First-principles data

Calculations on vacancy-ordered double perovskite Rb2TiCl6 (Fm-3m) with vdW-DF yield a volume per atom of 30.1 Å3/atom. Experimentally, it has a volume of 27.13 Å³/atom (diffraction).